Computed values

orthorhombic Ba6Pt2TlBi [Amm2, No. 38]
functional: a learned potential, harmonic, on a structure that the potential relaxed and DFT didn't
lowest zone-center optical phonon frequency (MLIP, imaginary shown as negative): 32 1/cm
highest Γ-point phonon frequency without LO-TO splitting (machine-learning potential): 114 1/cm
MLIP-predicted frequency of the softest cell-doubling mode (negative for an unstable mode): 16 1/cm
largest imaginary phonon frequency from a machine-learning potential (given as negative, 0 if none): 0 1/cm
phonon ω_max (MLIP): 116 1/cm
average phonon frequency from a machine-learning interatomic potential: 67 1/cm

orthorhombic RbKPdP2 [Cmcm, No. 63]
functional: a learned potential, harmonic, on a structure that the potential relaxed and DFT didn't
lowest zone-center optical phonon frequency (MLIP, imaginary shown as negative): 60 1/cm
highest Γ-point phonon frequency without LO-TO splitting (machine-learning potential): 499 1/cm
MLIP-predicted frequency of the softest cell-doubling mode (negative for an unstable mode): 41 1/cm
largest imaginary phonon frequency from a machine-learning potential (given as negative, 0 if none): 0 1/cm
phonon ω_max (MLIP): 500 1/cm
average phonon frequency from a machine-learning interatomic potential: 162 1/cm

triclinic ZnCr3Ge3Ta5N16 [P1, No. 1]
functional: a learned potential, harmonic, on a structure that the potential relaxed and DFT didn't
lowest zone-center optical phonon frequency (MLIP, imaginary shown as negative): 62 1/cm
highest Γ-point phonon frequency without LO-TO splitting (machine-learning potential): 844 1/cm
MLIP-predicted frequency of the softest cell-doubling mode (negative for an unstable mode): 48 1/cm
largest imaginary phonon frequency from a machine-learning potential (given as negative, 0 if none): 0 1/cm
phonon ω_max (MLIP): 844 1/cm
average phonon frequency from a machine-learning interatomic potential: 414 1/cm

CrTiNbO6 [P3]
functional: a learned potential, harmonic, on a structure that the potential relaxed and DFT didn't
lowest zone-center optical phonon frequency (MLIP, imaginary shown as negative): 160 1/cm
highest Γ-point phonon frequency without LO-TO splitting (machine-learning potential): 831 1/cm
MLIP-predicted frequency of the softest cell-doubling mode (negative for an unstable mode): 88 1/cm
largest imaginary phonon frequency from a machine-learning potential (given as negative, 0 if none): 0 1/cm
phonon ω_max (MLIP): 866 1/cm
average phonon frequency from a machine-learning interatomic potential: 402 1/cm

cubic (SF3)(BF4) [P23, No. 195]
functional: a learned potential, harmonic, on a structure that the potential relaxed and DFT didn't
lowest zone-center optical phonon frequency (MLIP, imaginary shown as negative): 22 1/cm
highest Γ-point phonon frequency without LO-TO splitting (machine-learning potential): 1222 1/cm
MLIP-predicted frequency of the softest cell-doubling mode (negative for an unstable mode): -4 1/cm
phonon ω_max (MLIP): 1240 1/cm

HfZr2TiPt4 [Pm]
functional: a learned potential, harmonic, on a structure that the potential relaxed and DFT didn't
lowest zone-center optical phonon frequency (MLIP, imaginary shown as negative): 70 1/cm
highest Γ-point phonon frequency without LO-TO splitting (machine-learning potential): 246 1/cm
MLIP-predicted frequency of the softest cell-doubling mode (negative for an unstable mode): 33 1/cm
largest imaginary phonon frequency from a machine-learning potential (given as negative, 0 if none): 0 1/cm
phonon ω_max (MLIP): 251 1/cm
average phonon frequency from a machine-learning interatomic potential: 138 1/cm

LiGeS2 [R-3m]
functional: a learned potential, harmonic, on a structure that the potential relaxed and DFT didn't
lowest zone-center optical phonon frequency (MLIP, imaginary shown as negative): 128 1/cm
highest Γ-point phonon frequency without LO-TO splitting (machine-learning potential): 365 1/cm
MLIP-predicted frequency of the softest cell-doubling mode (negative for an unstable mode): 61 1/cm
largest imaginary phonon frequency from a machine-learning potential (given as negative, 0 if none): -92 1/cm
phonon ω_max (MLIP): 369 1/cm

monoclinic CaSO4 [P21/c, No. 14]
functional: a learned potential, harmonic, on a structure that the potential relaxed and DFT didn't
lowest zone-center optical phonon frequency (MLIP, imaginary shown as negative): 67 1/cm
highest Γ-point phonon frequency without LO-TO splitting (machine-learning potential): 1269 1/cm
MLIP-predicted frequency of the softest cell-doubling mode (negative for an unstable mode): 49 1/cm
largest imaginary phonon frequency from a machine-learning potential (given as negative, 0 if none): 0 1/cm
phonon ω_max (MLIP): 1303 1/cm
average phonon frequency from a machine-learning interatomic potential: 501 1/cm
experiment: CaSO4 (Cmcm): highest zone-centre phonon 1160 cm⁻¹ (Raman)

orthorhombic CrNbO4 [Cmm2, No. 35]
functional: a learned potential, harmonic, on a structure that the potential relaxed and DFT didn't
lowest zone-center optical phonon frequency (MLIP, imaginary shown as negative): 139 1/cm
highest Γ-point phonon frequency without LO-TO splitting (machine-learning potential): 836 1/cm
MLIP-predicted frequency of the softest cell-doubling mode (negative for an unstable mode): -48 1/cm
largest imaginary phonon frequency from a machine-learning potential (given as negative, 0 if none): -48 1/cm
phonon ω_max (MLIP): 840 1/cm

rhombohedral Na11AgAl4F24 [R3, No. 146]
functional: a learned potential, harmonic, on a structure that the potential relaxed and DFT didn't
lowest zone-center optical phonon frequency (MLIP, imaginary shown as negative): 60 1/cm
highest Γ-point phonon frequency without LO-TO splitting (machine-learning potential): 635 1/cm
MLIP-predicted frequency of the softest cell-doubling mode (negative for an unstable mode): 47 1/cm
largest imaginary phonon frequency from a machine-learning potential (given as negative, 0 if none): 0 1/cm
phonon ω_max (MLIP): 682 1/cm
average phonon frequency from a machine-learning interatomic potential: 289 1/cm

orthorhombic HfTaWB4 [Imm2, No. 44]
functional: a learned potential, harmonic, on a structure that the potential relaxed and DFT didn't
lowest zone-center optical phonon frequency (MLIP, imaginary shown as negative): 145 1/cm
highest Γ-point phonon frequency without LO-TO splitting (machine-learning potential): 704 1/cm
MLIP-predicted frequency of the softest cell-doubling mode (negative for an unstable mode): 92 1/cm
largest imaginary phonon frequency from a machine-learning potential (given as negative, 0 if none): 0 1/cm
phonon ω_max (MLIP): 740 1/cm
average phonon frequency from a machine-learning interatomic potential: 414 1/cm

hexagonal Li2Si3B [P6/mmm, No. 191]
functional: a learned potential, harmonic, on a structure that the potential relaxed and DFT didn't
lowest zone-center optical phonon frequency (MLIP, imaginary shown as negative): 76 1/cm
highest Γ-point phonon frequency without LO-TO splitting (machine-learning potential): 796 1/cm
MLIP-predicted frequency of the softest cell-doubling mode (negative for an unstable mode): -115 1/cm
largest imaginary phonon frequency from a machine-learning potential (given as negative, 0 if none): -115 1/cm
phonon ω_max (MLIP): 804 1/cm